We ran PW91 on RhRu(11-20) (space group R-3m) (8.0 Å film) and found that its work function is 4.41 eV.
When ordered GeS0.5Se0.25Te0.25 (space group Pm) is calculated with rev-vdW-DF2, the formation energy per atom is -0.25 eV/atom.
When a neutral Nb vacancy defect (VNb) (site 1 of 2) in Mo2Nb2TiN5 (space group P3m1) (40-atom cell, from the pure elements) is calculated with r2SCAN meta-GGA (remark: doubtful: it includes the strain energy of another functional's geometry), the E_form is 2.98 eV.
We ran DFT (PBEsol) on As substituting for N (AsN) (site 3 of 6) in YGa4InN6 (space group P3m1) (1 in 18) and found that its energy of substitution is 1.02 eV.
We ran PBE+D3(BJ) on LiNa2N3O6 (space group Imm2) and found that its formation energy per atom is -0.91 eV/atom.
When a 2D slab of BiSbSTe2 (space group R3m) (2 layers) is calculated with HSE06 hybrid DFT (remark: doubtful), the electron affinity is 3.78 eV.
When the (001) surface of cubic CsO4Cl (space group F-43m) (4.0 Å film) is calculated with PBE0@PBE, the electron affinity is 0.73 eV.
When Mo2WSi6(001) (space group C222) (19.8 Å film) is calculated with DFT (PBEsol), the work function is 4.27 eV.
When ordered NbAs0.5P0.5 (space group Pc) is calculated with DFT (PBEsol), the ΔE_mix vs. I41md NbP and I41md NbAs is 17.64 meV per atom.
In the lab, the (001) surface of TaC (Fm-3m) shows a work function of 4.3 eV ((001) face, experiment quoted from Aizawa). When the (001) surface of rock-salt TaC (space group Fm-3m) (13.4 Å film) is calculated with DFT-LDA, the work function is 3.82 eV.
When Ru substituting for Ir (RuIr) in Al4CuIr (space group I422) (1 in 4) is calculated with MACE-MPA-0 (machine-learned potential), the energy of substitution is 0.46 eV.
When a neutral F vacancy defect (VF) in Be2RbBO3F2 (space group R32) (36-atom cell, from the pure elements) is calculated with SevenNet-0+D3(BJ) (machine-learned potential), the E_form is 5.01 eV.